Relaxed structures from a DFT study of Ir on W's site in WSe2 (P63/mmc)

They can include metastable forms and reference structures, such as a clean host or a free molecule. Learned potentials proposed many of the starting structures, and made any amorphous part.

A periodic cell (IrSe36W17, charge -2, net moment 1 μB), relaxed in HSE06:
54
Lattice="9.9001 0 0 4.95 8.5737 0 0 0 13.1509" pbc="T T T"
Se 1.875 0.827 1.489
Se 4.978 0.888 1.585
Se 8.102 0.951 1.568
Se 8.328 6.556 1.643
Se 11.531 6.606 1.634
Se 4.949 6.669 1.647
Se 3.233 3.813 1.69
Se 6.576 3.868 1.666
Se 9.873 3.565 1.963
Ir 9.984 1.239 3.043
W 6.722 7.6 3.24
W 3.382 1.853 3.265
W 6.46 1.968 3.274
W 4.916 4.768 3.303
W 9.927 7.58 3.308
W 13.124 7.642 3.256
W 8.171 4.778 3.407
W 11.515 4.825 3.393
Se 8.282 1.103 4.78
Se 1.698 0.956 4.852
Se 3.276 3.777 4.943
Se 4.958 6.731 4.887
Se 4.963 0.91 4.981
Se 6.517 3.835 4.989
Se 8.255 6.707 4.989
Se 11.589 6.731 5
Se 9.862 3.978 5.142
Se 3.296 1.903 8.206
Se 6.599 1.904 8.205
Se 9.898 1.901 8.203
Se 4.943 4.766 8.202
Se 8.245 4.759 8.198
Se 11.545 4.76 8.195
Se 6.594 7.619 8.206
Se 9.899 7.617 8.205
Se 13.198 7.622 8.204
W 1.651 0.954 9.861
W 4.954 0.955 9.857
W 8.253 0.957 9.861
W 3.297 3.816 9.857
W 6.599 3.815 9.858
W 9.902 3.813 9.852
W 4.95 6.671 9.859
W 8.251 6.664 9.855
W 11.553 6.664 9.856
Se 3.3 1.906 11.508
Se 6.596 1.906 11.51
Se 9.898 1.905 11.514
Se 4.943 4.762 11.512
Se 8.25 4.756 11.51
Se 11.541 4.757 11.512
Se 6.599 7.612 11.51
Se 9.898 7.613 11.506
Se 13.194 7.618 11.512

A periodic cell (IrSe36W17, charge -3), relaxed in HSE06:
54
Lattice="9.9001 0 0 4.95 8.5737 0 0 0 13.1509" pbc="T T T"
Se 1.855 0.901 1.522
Se 4.957 0.893 1.546
Se 8.053 0.925 1.524
Se 6.604 3.877 1.647
Se 8.31 6.584 1.62
Se 11.508 6.589 1.609
Se 4.961 6.691 1.626
Se 3.277 3.858 1.659
Se 9.894 3.545 1.973
Ir 9.899 1.181 3.039
W 6.439 1.96 3.249
W 6.724 7.631 3.231
W 13.09 7.624 3.233
W 3.446 1.935 3.252
W 4.941 4.795 3.285
W 9.915 7.586 3.29
W 8.203 4.806 3.384
W 11.562 4.822 3.376
Se 1.683 1.041 4.793
Se 8.223 1.064 4.78
Se 3.323 3.828 4.946
Se 4.959 6.753 4.877
Se 4.96 0.916 4.982
Se 6.551 3.84 4.961
Se 8.246 6.728 4.979
Se 11.574 6.723 4.986
Se 9.885 3.969 5.114
Se 3.3 1.92 8.194
Se 6.602 1.919 8.191
Se 9.9 1.916 8.186
Se 4.95 4.783 8.186
Se 8.248 4.774 8.183
Se 11.548 4.773 8.175
Se 6.597 7.636 8.192
Se 9.903 7.633 8.19
Se 13.201 7.636 8.19
W 1.653 0.969 9.848
W 4.959 0.97 9.846
W 8.255 0.971 9.849
W 3.298 3.837 9.844
W 6.603 3.828 9.846
W 9.907 3.828 9.838
W 4.955 6.686 9.848
W 8.253 6.68 9.842
W 11.555 6.672 9.843
Se 3.303 1.923 11.497
Se 6.601 1.921 11.502
Se 9.901 1.92 11.504
Se 4.948 4.778 11.504
Se 8.252 4.771 11.5
Se 11.543 4.772 11.505
Se 6.603 7.632 11.502
Se 9.902 7.627 11.495
Se 13.196 7.632 11.502

A periodic cell (IrSe36W17, charge +3), relaxed in HSE06 with forces of up to 0.12 eV/Å left:
54
Lattice="9.9001 0 0 4.95 8.5737 0 0 0 13.1509" pbc="T T T"
Se 4.95 0.951 1.627
Se 3.296 3.8 1.64
Se 6.608 3.805 1.636
Se 4.953 6.657 1.627
Se 8.272 6.682 1.587
Se 11.537 6.675 1.615
Se 1.622 0.937 1.688
Se 8.289 0.958 1.685
Se 9.886 3.848 1.652
W 3.312 1.889 3.296
W 6.579 1.895 3.296
Ir 9.906 1.977 3.295
W 4.949 4.757 3.29
W 8.23 4.824 3.292
W 11.543 4.79 3.289
W 6.634 7.538 3.289
W 9.893 7.624 3.291
W 13.181 7.569 3.285
Se 1.625 0.932 4.903
Se 8.287 0.951 4.899
Se 3.294 3.808 4.942
Se 6.609 3.808 4.948
Se 9.888 3.849 4.928
Se 4.95 0.951 4.96
Se 4.95 6.654 4.95
Se 8.27 6.683 4.994
Se 11.539 6.679 4.963
Se 3.3 1.899 8.215
Se 6.598 1.898 8.214
Se 9.9 1.901 8.215
Se 4.949 4.762 8.217
Se 8.252 4.761 8.213
Se 11.547 4.759 8.212
Se 6.6 7.619 8.213
Se 9.897 7.62 8.215
Se 13.2 7.62 8.213
W 1.655 0.955 9.863
W 4.954 0.954 9.865
W 8.255 0.957 9.861
W 3.304 3.814 9.86
W 6.608 3.811 9.858
W 9.904 3.814 9.858
W 4.954 6.676 9.863
W 8.254 6.673 9.861
W 11.554 6.672 9.858
Se 3.296 1.903 11.51
Se 6.6 1.903 11.509
Se 9.899 1.905 11.507
Se 4.95 4.761 11.503
Se 8.249 4.762 11.507
Se 11.548 4.763 11.507
Se 6.599 7.622 11.51
Se 9.9 7.617 11.507
Se 13.195 7.621 11.506

A periodic cell (IrSe36W17, charge +3), relaxed in HSE06 with forces of up to 0.11 eV/Å left:
54
Lattice="9.9001 0 0 4.95 8.5737 0 0 0 13.1509" pbc="T T T"
Se 4.948 0.953 1.627
Se 3.286 3.794 1.642
Se 6.621 3.796 1.636
Se 9.896 3.9 1.627
Se 4.95 6.617 1.619
Se 8.267 6.69 1.59
Se 11.537 6.69 1.61
Se 1.583 0.934 1.71
Se 8.324 0.949 1.71
W 3.302 1.884 3.289
W 6.589 1.892 3.289
Ir 9.905 2.089 3.291
W 4.951 4.734 3.289
W 8.25 4.825 3.289
W 11.536 4.804 3.29
W 6.606 7.504 3.288
W 13.198 7.526 3.288
W 9.892 7.632 3.289
Se 1.585 0.934 4.869
Se 8.322 0.949 4.868
Se 3.286 3.795 4.936
Se 6.62 3.797 4.942
Se 4.948 0.955 4.951
Se 9.895 3.902 4.952
Se 4.949 6.618 4.957
Se 8.266 6.692 4.988
Se 11.538 6.693 4.968
Se 3.297 1.901 8.218
Se 6.599 1.9 8.218
Se 9.899 1.902 8.22
Se 4.949 4.758 8.22
Se 8.248 4.761 8.221
Se 11.549 4.76 8.22
Se 6.597 7.618 8.219
Se 9.899 7.618 8.222
Se 13.199 7.618 8.219
W 1.655 0.954 9.864
W 4.954 0.955 9.863
W 8.256 0.956 9.863
W 3.305 3.811 9.863
W 6.606 3.809 9.863
W 9.904 3.812 9.862
W 4.954 6.669 9.863
W 8.255 6.672 9.863
W 11.557 6.67 9.863
Se 3.298 1.9 11.508
Se 6.599 1.899 11.508
Se 9.899 1.901 11.506
Se 4.949 4.756 11.506
Se 8.248 4.759 11.505
Se 11.55 4.758 11.506
Se 6.598 7.617 11.507
Se 9.9 7.617 11.505
Se 13.2 7.617 11.506

A periodic cell (IrSe36W17, charge -1, net moment 2 μB), relaxed in HSE06:
54
Lattice="9.9001 0 0 4.95 8.5737 0 0 0 13.1509" pbc="T T T"
Se 1.83 0.854 1.518
Se 8.082 0.894 1.523
Se 4.952 0.897 1.601
Se 8.305 6.587 1.635
Se 11.509 6.593 1.637
Se 4.955 6.656 1.632
Se 3.257 3.824 1.687
Se 6.62 3.841 1.679
Se 9.884 3.602 1.929
Ir 9.911 1.3 3.026
W 6.686 7.604 3.244
W 13.13 7.62 3.245
W 3.364 1.883 3.269
W 6.51 1.91 3.267
W 4.939 4.767 3.301
W 9.906 7.585 3.308
W 8.224 4.808 3.403
W 11.537 4.81 3.4
Se 1.656 0.988 4.835
Se 8.259 1.031 4.815
Se 4.954 6.72 4.893
Se 4.952 0.919 4.961
Se 3.306 3.792 4.957
Se 6.569 3.803 4.968
Se 8.242 6.726 4.996
Se 11.579 6.731 4.989
Se 9.888 4.012 5.148
Se 3.297 1.901 8.209
Se 6.6 1.901 8.209
Se 9.898 1.9 8.208
Se 4.947 4.763 8.207
Se 8.245 4.758 8.205
Se 11.548 4.759 8.203
Se 6.596 7.619 8.21
Se 9.899 7.617 8.209
Se 13.2 7.62 8.209
W 1.652 0.954 9.863
W 4.953 0.953 9.859
W 8.254 0.954 9.864
W 3.302 3.814 9.859
W 6.601 3.813 9.861
W 9.903 3.812 9.855
W 4.952 6.669 9.861
W 8.252 6.665 9.858
W 11.554 6.665 9.859
Se 3.301 1.904 11.509
Se 6.596 1.904 11.51
Se 9.899 1.904 11.515
Se 4.946 4.759 11.513
Se 8.251 4.756 11.512
Se 11.544 4.756 11.512
Se 6.6 7.613 11.511
Se 9.898 7.613 11.508
Se 13.197 7.614 11.512

A periodic cell (IrSe36W17, charge +1, net moment 2 μB), relaxed in HSE06:
54
Lattice="9.9001 0 0 4.95 8.5737 0 0 0 13.1509" pbc="T T T"
Se 4.963 0.946 1.61
Se 3.271 3.797 1.641
Se 6.581 3.822 1.626
Se 4.949 6.647 1.624
Se 8.272 6.685 1.593
Se 11.545 6.686 1.607
Se 1.661 0.909 1.657
Se 8.337 1.002 1.73
Se 9.867 3.851 1.654
W 3.318 1.869 3.284
W 6.545 1.931 3.285
Ir 10.048 1.997 3.284
W 4.928 4.751 3.284
W 8.189 4.829 3.284
W 11.525 4.801 3.284
W 6.624 7.535 3.284
W 9.907 7.626 3.284
W 13.194 7.555 3.283
Se 8.337 1.001 4.838
Se 1.662 0.909 4.911
Se 3.271 3.797 4.928
Se 6.582 3.822 4.942
Se 9.867 3.85 4.914
Se 4.949 6.647 4.943
Se 4.963 0.945 4.958
Se 8.272 6.684 4.975
Se 11.546 6.686 4.961
Se 3.296 1.902 8.21
Se 6.598 1.903 8.209
Se 9.897 1.903 8.21
Se 4.945 4.76 8.211
Se 8.246 4.761 8.211
Se 11.546 4.761 8.209
Se 6.596 7.619 8.211
Se 9.898 7.62 8.212
Se 13.197 7.62 8.209
W 1.651 0.956 9.86
W 4.952 0.956 9.86
W 8.253 0.956 9.86
W 3.3 3.812 9.86
W 6.601 3.812 9.86
W 9.902 3.812 9.86
W 4.951 6.671 9.86
W 8.251 6.671 9.86
W 11.553 6.671 9.86
Se 3.296 1.902 11.511
Se 6.598 1.902 11.511
Se 9.897 1.903 11.51
Se 4.945 4.76 11.509
Se 8.246 4.76 11.509
Se 11.546 4.761 11.51
Se 6.596 7.619 11.509
Se 9.898 7.619 11.508
Se 13.197 7.62 11.51

A periodic cell (IrSe36W17, charge +1), relaxed in HSE06:
54
Lattice="9.9001 0 0 4.95 8.5737 0 0 0 13.1509" pbc="T T T"
Se 8.287 6.694 1.543
Se 4.953 0.94 1.606
Se 3.275 3.798 1.648
Se 6.589 3.813 1.624
Se 4.945 6.651 1.619
Se 11.536 6.683 1.604
Se 1.669 0.885 1.677
Se 9.852 3.879 1.665
Se 8.342 1.003 1.757
W 3.328 1.867 3.285
W 6.529 1.93 3.285
Ir 10.058 2.017 3.284
W 4.947 4.761 3.284
W 11.529 4.812 3.284
W 8.155 4.896 3.284
W 6.658 7.464 3.284
W 13.189 7.535 3.283
W 9.891 7.619 3.284
Se 8.343 1.002 4.812
Se 1.668 0.884 4.892
Se 3.275 3.798 4.92
Se 6.59 3.813 4.944
Se 9.853 3.88 4.902
Se 4.945 6.651 4.948
Se 4.953 0.939 4.963
Se 8.287 6.694 5.025
Se 11.537 6.682 4.964
Se 3.295 1.902 8.209
Se 6.598 1.903 8.209
Se 9.897 1.903 8.209
Se 4.944 4.759 8.21
Se 8.245 4.76 8.211
Se 11.546 4.76 8.209
Se 6.595 7.619 8.212
Se 9.898 7.621 8.214
Se 13.197 7.62 8.209
W 1.651 0.956 9.86
W 4.952 0.957 9.86
W 8.254 0.956 9.86
W 3.3 3.811 9.86
W 6.6 3.812 9.86
W 9.902 3.812 9.859
W 4.95 6.67 9.859
W 8.251 6.671 9.86
W 11.554 6.67 9.86
Se 3.296 1.902 11.511
Se 6.598 1.902 11.511
Se 9.897 1.903 11.511
Se 4.944 4.759 11.509
Se 8.246 4.76 11.508
Se 11.546 4.76 11.51
Se 6.595 7.618 11.508
Se 9.899 7.619 11.506
Se 13.197 7.62 11.51

A periodic cell (IrSe36W17, net moment 3 μB), relaxed in HSE06:
54
Lattice="9.9001 0 0 4.95 8.5737 0 0 0 13.1509" pbc="T T T"
Se 4.951 0.935 1.606
Se 3.297 3.81 1.641
Se 6.6 3.817 1.639
Se 4.954 6.663 1.639
Se 8.274 6.682 1.595
Se 11.533 6.679 1.603
Se 1.651 0.937 1.684
Se 8.26 0.957 1.703
Se 9.889 3.823 1.681
W 3.353 1.898 3.288
W 6.527 1.911 3.288
Ir 9.925 1.924 3.29
W 4.947 4.759 3.288
W 8.215 4.836 3.288
W 11.57 4.816 3.288
W 6.645 7.55 3.288
W 9.895 7.615 3.288
W 13.167 7.55 3.287
Se 1.65 0.938 4.891
Se 8.261 0.957 4.873
Se 3.297 3.81 4.935
Se 6.6 3.817 4.937
Se 9.889 3.822 4.895
Se 4.954 6.663 4.937
Se 4.95 0.934 4.971
Se 8.273 6.682 4.981
Se 11.535 6.679 4.973
Se 3.298 1.904 8.213
Se 6.6 1.904 8.213
Se 9.899 1.905 8.213
Se 4.948 4.762 8.214
Se 8.249 4.761 8.214
Se 11.548 4.762 8.213
Se 6.598 7.621 8.214
Se 9.899 7.621 8.216
Se 13.199 7.621 8.213
W 1.653 0.957 9.864
W 4.954 0.958 9.864
W 8.255 0.957 9.864
W 3.303 3.814 9.864
W 6.604 3.814 9.864
W 9.904 3.813 9.864
W 4.954 6.672 9.864
W 8.253 6.672 9.864
W 11.555 6.672 9.864
Se 3.298 1.904 11.515
Se 6.6 1.904 11.516
Se 9.899 1.904 11.516
Se 4.948 4.762 11.515
Se 8.249 4.761 11.515
Se 11.549 4.761 11.515
Se 6.598 7.621 11.515
Se 9.9 7.62 11.513
Se 13.2 7.621 11.515

A periodic cell (IrSe36W17, net moment 1 μB), relaxed in HSE06:
54
Lattice="9.9001 0 0 4.95 8.5737 0 0 0 13.1509" pbc="T T T"
Se 4.958 0.942 1.612
Se 6.578 3.811 1.638
Se 4.939 6.617 1.626
Se 8.276 6.693 1.558
Se 11.543 6.692 1.615
Se 1.651 0.869 1.681
Se 3.253 3.782 1.652
Se 9.841 3.898 1.65
Se 8.4 1.026 1.782
W 3.317 1.851 3.289
W 6.536 1.921 3.289
Ir 10.123 2.086 3.289
W 4.918 4.734 3.288
W 11.512 4.809 3.288
W 8.153 4.885 3.288
W 6.628 7.447 3.288
W 13.207 7.532 3.287
W 9.886 7.622 3.288
Se 8.401 1.025 4.794
Se 1.65 0.869 4.897
Se 3.253 3.782 4.925
Se 6.579 3.811 4.939
Se 9.841 3.899 4.926
Se 4.958 0.94 4.966
Se 4.938 6.617 4.95
Se 8.276 6.694 5.019
Se 11.545 6.692 4.961
Se 3.294 1.9 8.212
Se 6.598 1.901 8.212
Se 9.896 1.903 8.212
Se 4.942 4.756 8.213
Se 8.243 4.759 8.215
Se 11.545 4.76 8.212
Se 6.594 7.617 8.215
Se 9.897 7.62 8.215
Se 13.196 7.62 8.212
W 1.649 0.954 9.864
W 4.951 0.955 9.864
W 8.253 0.955 9.864
W 3.297 3.809 9.864
W 6.598 3.81 9.864
W 9.9 3.811 9.864
W 4.949 6.668 9.863
W 8.25 6.67 9.864
W 11.552 6.67 9.864
Se 3.295 1.9 11.516
Se 6.598 1.901 11.516
Se 9.897 1.902 11.515
Se 4.942 4.757 11.514
Se 8.244 4.759 11.512
Se 11.545 4.759 11.515
Se 6.593 7.616 11.513
Se 9.898 7.618 11.512
Se 13.197 7.619 11.515

A periodic cell (IrSe36W17, charge +2, net moment 1 μB), relaxed in DD-RSH-CAM:
54
Lattice="9.9001 0 0 4.95 8.5737 0 0 0 13.1509" pbc="T T T"
Se 4.942 0.957 1.62
Se 3.282 3.791 1.637
Se 6.616 3.794 1.632
Se 9.89 3.902 1.615
Se 4.945 6.614 1.611
Se 8.26 6.688 1.588
Se 11.53 6.689 1.606
Se 1.57 0.936 1.711
Se 8.322 0.946 1.708
W 3.297 1.884 3.291
W 6.582 1.889 3.29
Ir 9.895 2.102 3.29
W 4.946 4.734 3.289
W 8.252 4.817 3.29
W 11.526 4.797 3.289
W 6.597 7.502 3.289
W 13.195 7.519 3.287
W 9.886 7.636 3.289
Se 1.572 0.934 4.871
Se 8.322 0.943 4.87
Se 3.282 3.793 4.942
Se 6.617 3.794 4.947
Se 4.943 0.956 4.96
Se 9.891 3.902 4.964
Se 4.944 6.612 4.965
Se 8.26 6.688 4.991
Se 11.532 6.69 4.971
Se 3.298 1.899 8.21
Se 6.6 1.898 8.21
Se 9.899 1.901 8.211
Se 4.949 4.757 8.213
Se 8.249 4.76 8.212
Se 11.549 4.759 8.211
Se 6.599 7.619 8.211
Se 9.899 7.619 8.213
Se 13.2 7.617 8.211
W 1.654 0.954 9.865
W 4.955 0.955 9.865
W 8.255 0.954 9.864
W 3.304 3.81 9.864
W 6.606 3.808 9.864
W 9.905 3.812 9.863
W 4.955 6.67 9.865
W 8.254 6.671 9.865
W 11.556 6.671 9.864
Se 3.297 1.9 11.52
Se 6.601 1.9 11.519
Se 9.899 1.903 11.517
Se 4.95 4.756 11.515
Se 8.249 4.76 11.516
Se 11.549 4.76 11.516
Se 6.599 7.619 11.519
Se 9.9 7.618 11.516
Se 13.199 7.617 11.517

A periodic cell (IrSe36W17, charge +1), relaxed in DD-RSH-CAM:
54
Lattice="9.9001 0 0 4.95 8.5737 0 0 0 13.1509" pbc="T T T"
Se 4.945 0.962 1.615
Se 3.275 3.784 1.644
Se 6.635 3.785 1.642
Se 9.897 3.949 1.599
Se 4.949 6.574 1.599
Se 8.257 6.708 1.588
Se 11.539 6.707 1.603
Se 1.545 0.931 1.734
Se 8.373 0.943 1.743
W 3.301 1.874 3.288
W 6.588 1.879 3.287
Ir 9.915 2.188 3.289
W 4.95 4.721 3.288
W 8.268 4.846 3.288
W 11.522 4.819 3.288
W 6.564 7.46 3.288
W 13.231 7.479 3.286
W 9.887 7.65 3.288
Se 1.55 0.93 4.845
Se 8.369 0.942 4.833
Se 3.276 3.784 4.932
Se 6.635 3.784 4.933
Se 4.947 0.961 4.959
Se 9.897 3.952 4.978
Se 4.948 6.573 4.975
Se 8.258 6.708 4.988
Se 11.541 6.708 4.972
Se 3.296 1.897 8.208
Se 6.6 1.897 8.209
Se 9.898 1.901 8.21
Se 4.949 4.752 8.212
Se 8.247 4.758 8.213
Se 11.55 4.758 8.211
Se 6.597 7.617 8.211
Se 9.899 7.618 8.213
Se 13.201 7.616 8.21
W 1.652 0.953 9.865
W 4.954 0.954 9.864
W 8.256 0.953 9.864
W 3.304 3.806 9.864
W 6.604 3.805 9.865
W 9.904 3.81 9.864
W 4.955 6.665 9.864
W 8.253 6.67 9.865
W 11.556 6.669 9.864
Se 3.297 1.898 11.52
Se 6.6 1.896 11.52
Se 9.898 1.901 11.518
Se 4.948 4.752 11.517
Se 8.247 4.758 11.516
Se 11.55 4.758 11.517
Se 6.597 7.616 11.518
Se 9.9 7.617 11.516
Se 13.201 7.615 11.518

A periodic cell (IrSe36W17, net moment 1 μB), relaxed in DD-RSH-CAM:
54
Lattice="9.9001 0 0 4.95 8.5737 0 0 0 13.1509" pbc="T T T"
Se 4.953 0.933 1.563
Se 6.627 3.785 1.65
Se 9.896 3.954 1.585
Se 4.953 6.582 1.601
Se 8.255 6.702 1.603
Se 11.544 6.701 1.614
Se 3.279 3.776 1.651
Se 1.554 0.963 1.753
Se 8.352 0.965 1.758
W 3.376 1.847 3.288
W 6.518 1.861 3.289
Ir 9.903 2.198 3.288
W 4.948 4.724 3.288
W 8.266 4.83 3.288
W 11.528 4.806 3.288
W 6.563 7.479 3.288
W 13.236 7.485 3.287
W 9.889 7.66 3.288
Se 1.554 0.961 4.825
Se 8.352 0.964 4.819
Se 3.279 3.776 4.925
Se 6.628 3.786 4.926
Se 4.952 0.932 5.014
Se 9.896 3.954 4.991
Se 4.952 6.582 4.973
Se 8.255 6.702 4.973
Se 11.546 6.701 4.962
Se 3.297 1.897 8.208
Se 6.601 1.897 8.208
Se 9.899 1.901 8.208
Se 4.949 4.753 8.209
Se 8.247 4.758 8.212
Se 11.551 4.757 8.211
Se 6.597 7.617 8.209
Se 9.899 7.617 8.212
Se 13.201 7.616 8.209
W 1.652 0.953 9.864
W 4.954 0.953 9.864
W 8.257 0.953 9.864
W 3.305 3.806 9.864
W 6.603 3.807 9.864
W 9.904 3.809 9.864
W 4.954 6.665 9.864
W 8.253 6.669 9.864
W 11.556 6.669 9.864
Se 3.297 1.897 11.521
Se 6.601 1.897 11.52
Se 9.899 1.9 11.52
Se 4.948 4.753 11.519
Se 8.247 4.758 11.516
Se 11.551 4.758 11.517
Se 6.597 7.616 11.519
Se 9.901 7.615 11.516
Se 13.201 7.615 11.519

A periodic cell (IrSe36W17, charge -1), relaxed in DD-RSH-CAM:
54
Lattice="9.9001 0 0 4.95 8.5737 0 0 0 13.1509" pbc="T T T"
Se 1.889 0.777 1.435
Se 4.996 0.912 1.615
Se 8.185 0.988 1.599
Se 8.337 6.55 1.635
Se 4.946 6.654 1.642
Se 3.192 3.8 1.686
Se 6.543 3.862 1.655
Se 11.559 6.624 1.653
Se 9.835 3.619 1.915
Ir 10.111 1.346 3.049
W 6.724 7.586 3.233
W 3.283 1.806 3.256
W 6.51 1.992 3.286
W 4.89 4.746 3.303
W 9.932 7.579 3.305
W 13.174 7.668 3.265
W 8.136 4.772 3.404
W 11.472 4.792 3.389
Se 8.358 1.149 4.777
Se 1.7 0.883 4.897
Se 4.96 0.927 4.946
Se 3.229 3.759 4.942
Se 4.963 6.714 4.889
Se 6.488 3.832 5.007
Se 8.262 6.698 4.99
Se 11.604 6.735 4.978
Se 9.837 4.014 5.151
Se 3.294 1.9 8.204
Se 6.596 1.901 8.203
Se 9.896 1.898 8.203
Se 4.938 4.762 8.202
Se 8.241 4.757 8.2
Se 11.543 4.76 8.197
Se 6.592 7.615 8.206
Se 9.898 7.616 8.203
Se 13.195 7.621 8.202
W 1.65 0.951 9.862
W 4.951 0.952 9.859
W 8.251 0.954 9.861
W 3.295 3.813 9.858
W 6.595 3.813 9.859
W 9.899 3.811 9.853
W 4.946 6.668 9.859
W 8.25 6.663 9.856
W 11.551 6.665 9.858
Se 3.299 1.903 11.512
Se 6.594 1.903 11.513
Se 9.896 1.903 11.517
Se 4.938 4.759 11.516
Se 8.246 4.753 11.513
Se 11.539 4.756 11.516
Se 6.596 7.607 11.511
Se 9.895 7.612 11.512
Se 13.193 7.616 11.516

A periodic cell (IrSe36W17, charge -2, net moment 1 μB), relaxed in DD-RSH-CAM:
54
Lattice="9.9001 0 0 4.95 8.5737 0 0 0 13.1509" pbc="T T T"
Se 1.873 0.829 1.487
Se 4.979 0.888 1.579
Se 8.104 0.951 1.564
Se 8.327 6.558 1.638
Se 11.532 6.607 1.63
Se 4.949 6.668 1.643
Se 3.233 3.813 1.685
Se 6.577 3.866 1.662
Se 9.873 3.571 1.956
Ir 9.982 1.248 3.044
W 6.72 7.6 3.24
W 3.384 1.854 3.264
W 6.461 1.965 3.274
W 4.916 4.766 3.303
W 9.926 7.58 3.308
W 13.126 7.641 3.257
W 8.171 4.781 3.406
W 11.515 4.824 3.392
Se 8.282 1.102 4.786
Se 1.698 0.957 4.855
Se 3.275 3.777 4.947
Se 4.958 6.73 4.891
Se 4.964 0.909 4.986
Se 6.519 3.833 4.992
Se 8.255 6.709 4.994
Se 11.589 6.73 5.003
Se 9.861 3.977 5.144
Se 3.296 1.902 8.202
Se 6.598 1.903 8.201
Se 9.898 1.9 8.199
Se 4.943 4.766 8.198
Se 8.245 4.758 8.194
Se 11.544 4.759 8.191
Se 6.594 7.618 8.203
Se 9.899 7.617 8.201
Se 13.198 7.622 8.201
W 1.651 0.953 9.861
W 4.954 0.954 9.858
W 8.253 0.957 9.861
W 3.297 3.816 9.857
W 6.599 3.815 9.858
W 9.902 3.813 9.852
W 4.95 6.671 9.859
W 8.251 6.664 9.855
W 11.553 6.663 9.856
Se 3.3 1.906 11.513
Se 6.596 1.905 11.515
Se 9.898 1.904 11.519
Se 4.942 4.761 11.517
Se 8.249 4.755 11.515
Se 11.541 4.757 11.517
Se 6.599 7.612 11.514
Se 9.898 7.612 11.51
Se 13.194 7.617 11.517

A periodic cell (IrSe36W17, charge -3), relaxed in DD-RSH-CAM:
54
Lattice="9.9001 0 0 4.95 8.5737 0 0 0 13.1509" pbc="T T T"
Se 1.853 0.901 1.519
Se 4.958 0.892 1.541
Se 8.056 0.926 1.521
Se 6.606 3.875 1.642
Se 8.31 6.586 1.615
Se 11.51 6.592 1.605
Se 4.961 6.691 1.623
Se 3.275 3.857 1.655
Se 9.894 3.552 1.964
Ir 9.899 1.192 3.041
W 6.44 1.957 3.249
W 6.722 7.63 3.232
W 13.092 7.623 3.234
W 3.446 1.932 3.251
W 4.941 4.792 3.285
W 9.915 7.585 3.29
W 8.203 4.808 3.383
W 11.56 4.824 3.375
Se 1.684 1.04 4.799
Se 8.224 1.065 4.785
Se 3.321 3.827 4.948
Se 4.959 6.751 4.881
Se 4.961 0.915 4.987
Se 6.552 3.839 4.964
Se 8.246 6.729 4.983
Se 11.575 6.723 4.99
Se 9.884 3.969 5.116
Se 3.3 1.919 8.191
Se 6.602 1.918 8.188
Se 9.899 1.915 8.182
Se 4.949 4.783 8.181
Se 8.247 4.773 8.179
Se 11.548 4.772 8.17
Se 6.596 7.635 8.188
Se 9.903 7.632 8.186
Se 13.201 7.635 8.186
W 1.653 0.969 9.849
W 4.96 0.969 9.846
W 8.255 0.971 9.849
W 3.298 3.837 9.844
W 6.602 3.828 9.847
W 9.907 3.828 9.839
W 4.955 6.686 9.848
W 8.253 6.68 9.843
W 11.555 6.671 9.843
Se 3.303 1.923 11.501
Se 6.601 1.921 11.507
Se 9.9 1.919 11.508
Se 4.948 4.778 11.508
Se 8.252 4.771 11.504
Se 11.542 4.772 11.51
Se 6.603 7.631 11.506
Se 9.902 7.626 11.499
Se 13.196 7.632 11.507

A periodic cell (IrSe36W17, charge +3), relaxed in DD-RSH-CAM with forces of up to 0.10 eV/Å left:
54
Lattice="9.9001 0 0 4.95 8.5737 0 0 0 13.1509" pbc="T T T"
Se 4.951 0.951 1.624
Se 3.296 3.8 1.635
Se 6.608 3.806 1.63
Se 9.886 3.851 1.65
Se 4.953 6.654 1.621
Se 8.272 6.682 1.582
Se 11.537 6.676 1.61
Se 1.621 0.936 1.688
Se 8.291 0.958 1.685
W 3.312 1.891 3.296
W 6.579 1.898 3.296
Ir 9.908 1.982 3.295
W 4.949 4.756 3.29
W 8.226 4.825 3.292
W 11.545 4.79 3.289
W 6.631 7.534 3.288
W 9.892 7.624 3.291
W 13.184 7.565 3.285
Se 1.624 0.931 4.904
Se 8.29 0.951 4.899
Se 3.294 3.808 4.947
Se 9.888 3.852 4.929
Se 4.95 0.951 4.964
Se 6.608 3.809 4.954
Se 4.95 6.652 4.956
Se 8.27 6.684 4.999
Se 11.539 6.68 4.967
Se 3.299 1.899 8.212
Se 6.598 1.897 8.21
Se 9.9 1.901 8.211
Se 4.949 4.762 8.213
Se 8.252 4.761 8.21
Se 11.547 4.759 8.208
Se 6.6 7.619 8.21
Se 9.897 7.62 8.212
Se 13.2 7.619 8.209
W 1.655 0.955 9.863
W 4.954 0.954 9.865
W 8.255 0.957 9.861
W 3.304 3.814 9.86
W 6.609 3.811 9.858
W 9.904 3.814 9.858
W 4.954 6.676 9.863
W 8.254 6.673 9.861
W 11.554 6.671 9.858
Se 3.295 1.902 11.514
Se 6.6 1.903 11.513
Se 9.898 1.905 11.511
Se 4.95 4.76 11.507
Se 8.249 4.762 11.51
Se 11.547 4.763 11.511
Se 6.599 7.622 11.514
Se 9.9 7.616 11.511
Se 13.194 7.621 11.51
